Calculated properties

- Sm2O3 [C2/m]: RPBE volume 15.7 Å³ per atom; vs measured: volume = 14.97 Å³/atom (diffraction)
- 3C-aluminum nitride: rVV10 lattice constant a 4.416 Å; vs measured: a = 4.38 Å (zincblende)
- EuCdGeSe4 [Ama2, orthorhombic], structure relaxed with r2SCAN+rVV10: r2SCAN+U, with Eu²⁺ and U = 5 eV computed band gap 1.51 eV; vs measured: band gap = 2.25 eV
- Na2ZnSn2S6 [Fdd2, orthorhombic]: PBE0 formation energy -0.82 eV per atom
- rutile zinc fluoride: r2SCAN+rVV10 lattice constant a 4.681 Å, lattice constant c 3.122 Å; vs measured: a = 4.72, c = 3.14 Å (rutile)
- YAB (YAB): HSE elastic constant C33 273 GPa, elastic constant C44 74.5 GPa, elastic constant C66 102 GPa; vs measured: C33 = 270.9 GPa (295 K, ultrasonic pulse-echo), C44 = 74.9 GPa (295 K, ultrasonic pulse-echo)
- siderite (iron carbonate), r2SCAN+U relaxed structure: RPA (remark: Reuss's bound; only a stand-in for this quantity) bulk modulus 121 GPa; vs measured: bulk modulus = 117 GPa
- Ba2B10O17 [P-1, triclinic]: GGA-PBEsol (remark: it relaxed far from the starting structure) volume 10.8 Å³ per atom; vs measured: volume = 10.64 Å³/atom (296 K, diffraction)
- 2H-MoSe2 [P63/mmc], on the r2SCAN+rVV10 structure: HSE06 with spin-orbit coupling computed least direct gap 1.73 eV; vs measured: smallest direct gap = 1.6 eV (2H)
- GdAgGe [P-62m, hexagonal]: B3LYP formation energy -0.64 eV per atom
- LaOBr [P4/nmm]: GGA-PBE (remark: it relaxed far from the starting structure) volume 24.6 Å³ per atom; vs measured: volume = 21.07 Å³/atom (diffraction)
- delafossite copper gallium oxide [R-3m, rhombohedral]: r2SCANh volume 10.8 Å³ per atom; vs measured: volume = 11.32 Å³/atom (diffraction)
- Heusler Ru2HfSn [Fm-3m, cubic]: PBE+D3 formation energy -0.64 eV per atom
- bcc rubidium: PBE+D3 volume 85.6 Å³ per atom; vs measured: volume = 88.56 Å³/atom (90 K, diffraction)
- KZn4(BO3)3 [P2/c, monoclinic]: HSE computed band gap 4.70 eV
- cubic perovskite potassium nickel trifluoride: optB88-vdW lattice constant a 4.020 Å; vs measured: a = 4.018 Å (cubic perovskite)
- α-sodium thiophosphate: RPBE (remark: the highest of several in any direction) LO phonon at Γ 535 cm⁻¹
- rock-salt CsF [Fm-3m], on the r2SCAN structure: AFQMC cohesive energy 3.72 eV per atom; vs measured: cohesive energy = 164.5 kcal/mol
- AsI3 [R-3]: r2SCAN0 computed band gap 3.87 eV; vs measured: band gap = 2.08 eV (293 K, indirect, optical absorption)
- ruthenium dioxide (RuO2) [Pa-3, cubic]: vdW-DF-cx elastic constant C33 493 GPa, elastic constant C44 170 GPa, elastic constant C66 170 GPa; vs measured: C44 = 144 GPa (Brillouin scattering)
- α-manganese molybdate: HSE formation energy -2.03 eV per atom; vs measured: formation enthalpy = -290.7 kcal/mol, or -2.101 eV/atom (298 K)
- β-sodium ferrite: HSEsol computed band gap 4.56 eV
- RhSi [P21/c]: BEEF-vdW volume 13.5 Å³ per atom; vs measured: volume = 13.04 Å³/atom (diffraction)
- thiospinel zinc thiochromite: RPBE computed band gap 1.09 eV